DFT results

W$_{3}$O$_{5}$ (P$\bar{1}$, No. 2); r²SCAN; enthalpy of formation: -1.8 eV/atom
Ag$_{2}$Cu$_{2}$SeO$_{5}$ (P2$_{1}$, No. 4); r²SCAN+rVV10; enthalpy of formation: -0.6 eV/atom
MgInO2 (P4/nmm); r²SCAN; density ρ: 5.06 g/cm^3; E$_{hull}$ (compound itself excluded from the hull): 42 meV per atom; cohesion energy: 4.67 eV/atom
orthorhombic Cs₃SmSb₂ (Ibam, no. 72); r²SCAN+rVV10; volume: 50 Å^3/atom
Sr$_{2}$CaAlWN$_{5}$ (P1, No. 1); r²SCAN; density ρ: 5.07 g/cm^3; cohesion energy: 5.29 eV/atom
Cu2RuO3 (P-1); r²SCAN; volume: 11 Å^3/atom
Fe$_{8}$CoRuRh$_{6}$(211) (Pm$\bar{3}$m, No. 221); r²SCAN; E$_{surf}$: 2.5 J m⁻²
Zn$_{3}$Fe$_{2}$SiS$_{8}$ (P2$_{1}$, No. 4); r²SCAN; bulk modulus K: 47 GPa
GaSbSe (P3m1, No. 156); r²SCAN+D4; enthalpy of formation: -0.3 eV/atom
NaAgFe2S4 (Pc); r²SCAN; enthalpy of formation: -0.7 eV/atom
La$_{2}$YCuO$_{5}$ (P2$_{1}$/m, No. 11); r²SCAN; enthalpy of formation: -3.2 eV/atom
Tb2FeCoSi2 (Pmn21); r²SCAN; volume: 17 Å^3/atom
cubic NaCo₃Ru₄O₁₂ (Im3̄, no. 204); r²SCAN; density ρ: 6.55 g/cm^3; E$_{hull}$ (compound itself excluded from the hull): 47 meV per atom; cohesion energy: 4.97 eV/atom; N(E$_{F}$): 0.20 per eV per atom
La$_{2}$PdIrO$_{6}$ (C2/c, No. 15); r²SCAN; enthalpy of formation: -2.2 eV/atom
IrI2Br2 (P-1); r²SCAN+rVV10; density ρ: 6.40 g/cm^3; E$_{hull}$ (compound itself excluded from the hull): 9 meV per atom; cohesion energy: 2.94 eV/atom
Ba$_{3}$Sn$_{4}$Ge$_{2}$(01$\bar{1}$3) (P$\bar{3}$m1, No. 164); r²SCAN; electron work function: 3.6 eV
NiAu$_{2}$ZrO$_{4}$ (P4/mmm, No. 123); r²SCAN+U; density ρ: 10.09 g/cm^3; E$_{hull}$ (compound itself excluded from the hull): 342 meV per atom; N(E$_{F}$): 0.06 per eV per atom
monoclinic bismuth chromite; r²SCAN; μ_0M (r2SCAN): 0.00 T
Zr2GeN4 (Pnma); r²SCAN; density ρ: 5.78 g/cm^3; E$_{hull}$ (compound itself excluded from the hull): 44 meV per atom; cohesion energy: 6.13 eV/atom
ZrSeF$_{2}$ (P2/m, No. 10); r²SCAN+rVV10; volume: 17 Å^3/atom
BaNi2SiO6 (P2/c); r²SCAN+U (remark: the magnetic order is undecided); net magnetic moment μ: 0.1 μ_B/atom
CrNb8VO7 (P4/mmm); r²SCAN; density ρ: 7.42 g/cm^3; E$_{hull}$ (compound itself excluded from the hull): 32 meV per atom; cohesion energy: 6.48 eV/atom; N(E$_{F}$): 0.34 per eV per atom
MgIn$_{2}$SiN$_{4}$ (Pna2$_{1}$, No. 33); r²SCAN; enthalpy of formation: -0.7 eV/atom
CuBS2 (P-42m); HSE06; calculated direct band gap: 2.77 eV; vs measured: CuBS2 (I-42d): band gap = 3.61 eV (powder, UV-Vis diffuse reflectance)
Sc$_{2}$S$_{5}$ (P$\bar{1}$, No. 2); r²SCAN+rVV10; calculated VBM–CBM gap: 0.0 eV
KBa$_{2}$SrCrTiRu$_{2}$O$_{12}$ (Cmme, No. 67); r²SCAN; volume: 12 Å^3/atom
Ni$_{2}$TeS (R3m, No. 160); r²SCAN+rVV10; enthalpy of formation: -0.3 eV/atom
La$_{3}$AgO$_{5}$ (Pnma, No. 62); r²SCAN; calculated VBM–CBM gap: 3.0 eV
P4S5 (P212121); HSE06; calculated direct band gap: 3.31 eV
Ag$_{2}$GaIO$_{6}$ (R3, No. 146); r²SCAN+rVV10; volume: 13 Å^3/atom
ZrNbFe$_{4}$Sn$_{2}$(111) (P4/mmm, No. 123); r²SCAN+rVV10; E$_{surf}$: 2.0 J m⁻²
Mn$_{3}$InGaAs$_{4}$ (R3m, No. 160); r²SCAN+rVV10; net magnetic moment μ: 0.0 μ_B/atom